Calculations on tetragonal NaMgBi (P4/nmm) with AM05 yield a volume of 29 Å³/atom.
Calculations on trigonal AuInSeTe (P3m1) with PBEsol+D3(BJ) (remark: without LO-TO splitting) yield a highest zone-center phonon frequency of 220 cm-1.
Calculations on monoclinic In₄P₃As (Cm) with PET-OMAD-S (machine-learned potential) yield a formation energy of -0.2 eV/atom.
With MACE-MPA-0 (machine-learned potential), we obtain for monoclinic Co₃PtTe₄ (P2/m) a bulk modulus of 96 GPa.
With LAK, we obtain for cubic SrMnO₃ (remark: not the ground state) a net magnetic moment of 0.6 μB/atom.
With GGA-PBEsol, we obtain for cubic Mn₃AlC (Pm-3m) (moments aligned ferromagnetically) a volume of 11 Å³/atom.
With GGA-PBEsol, we obtain for tetragonal Sr₂TiNbO₆ (I4/m) (under biaxial strain of +3% in the (001) plane) a volume of 13 Å³/atom.
With GGA-PBEsol, we obtain for tetragonal PtOS (P4/nmm) (lattice parameters set to ZrOS values) (remark: without LO-TO splitting) a highest zone-center phonon frequency of 388 cm-1.
With r²SCAN, we obtain for W2NbGe2Si4 (C2/m) a formation energy of -0.2 eV/atom.
Calculations on orthorhombic TiTaO₄ (Pmn2₁) (lattice parameters set to TiVO₄ values) with vdW-DF yield a largest spin moment on one atom of 0.340 μB.
Calculations on monoclinic CdMnSeTe (Cm) (uniaxial [100] strain of +0.75%) with GGA-PBEsol yield a volume of 29 Å³/atom.
With EAM (force field), we obtain for α-Ti (P6₃/mmc) a volume of 18 Å³/atom. Measurements on it find a volume of 17.64 Å³/atom (diffraction).
Calculations on Fe5Ni2 (C2/m) (-2.4% biaxial strain in the (001) plane) with GGA-PBE yield a volume of 11 Å³/atom.
Calculations on rhombohedral Ho₃Gd₂Mn₁₅ (R-3m) with PBE+U yield a formation energy of 0.3 eV/atom.
With BLYP, we obtain for NbVO4 (I-4m2) a density of states within about 0.2 eV of the Fermi level of 0.484 states/eV per atom, a spin polarisation near the Fermi level of 88.35 % and a largest spin moment on one atom of 1.713 μB.
Calculations on cubic HfN (Fm-3m) (lattice parameters set to TiN values) with GGA-PBE (remark: without LO-TO splitting) yield a highest zone-center phonon frequency of 671 cm-1.
With LDA, we obtain for hexagonal WC (P-6m2) (lattice parameters set to WN values) an elastic constant C33 of 1009 GPa, an elastic constant C44 of 347.2 GPa, a Poisson's ratio (Hill average) of 0.218, a longitudinal speed of sound in a polycrystal of 7.397 km/s, a transverse speed of sound in a polycrystal of 4.440 km/s and an elastic Debye temperature of 679.3 K. In experiments on unstrained WC (P-6m2), the C33 is 972 GPa (single crystal), the C44 is 328 GPa (single crystal, ultrasonic pulse-echo), the longitudinal speed of sound is 6900 m/s, the transverse speed of sound is 4.4 km/s (ceramic, 98.5% dense, sound velocity measurement) and the Debye temperature is 621 K (calorimetric, per gram-atom of alloy, low-temperature heat capacity). In experiments on unstrained WC (hexagonal, P-6m2), the Poisson's ratio is 0.22.
Calculations on monoclinic GaScSi₂O₇ (C2) with SevenNet-l3i5 (machine-learned potential) yield a volume of 11 Å³/atom.
Calculations on orthorhombic PtNi₅ (Cmmm) (uniaxial [001] strain of -2%) with BLYP yield a net magnetic moment of 0.6 μB/atom.
Calculations on trigonal Ga₂AlP₂As (P3m1) with WC (remark: doubtful) yield a mean electron effective mass of 0.12 m_e.
With LDA, we obtain for tetragonal SnSe₂ (P4₂/mnm) a volume of 27 Å³/atom. Experiment gives SnSe2 (P-3m1) a volume of 25.73 Å³/atom (diffraction).
With PET-OMat-S (machine-learned potential), we obtain for KSbN2O8 (R-3) (+3% biaxial strain in the (0001) plane) a volume of 13 Å³/atom.
With r²SCAN, we obtain for trigonal Ga₂AlAs₃ (P3m1) a volume of 23 Å³/atom.
With GGA-PBEsol, we obtain for CaZrO3 (P4mm) a volume of 14 Å³/atom. Experimentally, CaZrO3 (Pm-3m) has a volume of 12.99 Å³/atom (diffraction).
With WC, we obtain for Hf5NbN6 (P-3m1) (-1% biaxial strain in the (0001) plane) a density of states within about 0.4 eV of the Fermi level of 0.313 states/eV per atom.
Calculations on tetragonal Y₂MnTiO₆ (P4/mmm) with MACE-MPA-0 (machine-learned potential) yield a volume of 12 Å³/atom.
With AM05, we obtain for tetragonal InGaAl₂P₄ (P-4m2) a formation energy of -0.4 eV/atom.
With LDA, we obtain for tetragonal Ca₂SbTaO₆ (I4/m) a mean electron effective mass of 0.57 m_e.
Calculations on orthorhombic Al₂TeS (Fmmm) with LDA yield a density of states within about 0.2 eV of the Fermi level of 0.110 states/eV per atom.
Calculations on CuPt-ordered In₂PAs (R3m) (uniaxial [0001] strain of -1%) with LDA yield a lowest optical phonon at the zone centre (negative if imaginary) of 45.28 cm⁻¹.
With GGA-PBE, we obtain for tetragonal WRuAl₃ (I4mm) a lattice constant a of 3.123 Å, a lattice constant c of 14.94 Å, a density of 8.339 g/cm³ and a mean distance to the nearest neighbour of 2.618 Å.
Calculations on orthorhombic RhCo₃ (Cmmm) with GGA-PBE yield a lattice constant a of 5.140 Å, a lattice constant b of 7.170 Å, a lattice constant c of 2.585 Å, a density of 9.750 g/cm³, a mean distance to the nearest neighbour of 2.556 Å and a shortest distance from Co to its first shell of neighbours of 2.556 Å.